DFT results

sodium silver technetium chloride (NaAg₂TcCl₈) (P2/m, monoclinic) / r²SCAN+rVV10 / V_zz(Tc) 4.39 ×10²¹ V/m² / asymmetry parameter of the electric field gradient at Tc 0.30 / Tc quadrupolar coupling magnitude 13.7 MHz / highest-frequency Tc NQR line 2.27 MHz
Ag₂CO₃ (silver carbonate) (C2/c, monoclinic) / r²SCAN shifted to the HSE06 gap / refractive index extrapolated to infinite wavelength 1.93 / ion-clamped dielectric constant 3.73 / n(589 nm) 1.99 / optical birefringence (λ → ∞) 0.166 / refractive-index anisotropy at 589 nm 0.185 / direct absorption onset at α = 1 μm⁻¹ 2.91 eV
manganese cobalt boride (Mn₂Co₂₁B₆) (Fm3̄m, cubic) / r²SCAN / net magnetic moment μ 1.25 Bohr magnetons per atom
CuMnRuO6 (P-31c) / r²SCAN+U / volume 9.9 Å³/atom
AlTaW2O8 (P2/c) / r²SCAN+U / largest sphere-integrated spin magnetisation 0.89 μ_B / min E(other magnetic orders) − min E(altermagnetic orders) -89 meV per magnetic atom
lithium neodymium germanide (LiNdGe₂) (Pnma, orthorhombic) / r²SCAN / average QTAIM atomic volume of Li 3.6 Å3 / average QTAIM atomic volume of Nd 21.8 Å3 / average QTAIM atomic volume of Ge 28.6 Å3
scandium gold carbide (Sc₃AuC₂) (P6₃/mmc, hexagonal) / r²SCAN / average Bader charge of Sc 1.71 e / average Bader charge of Au -0.87 e / average Bader charge of C -2.13 e
C₆H₆N₄O₃Pb (P1̄, triclinic) / r²SCAN+rVV10 / volume 10.2 Å³/atom; vs measured: volume 10.57 Å³/atom (150 K, diffraction)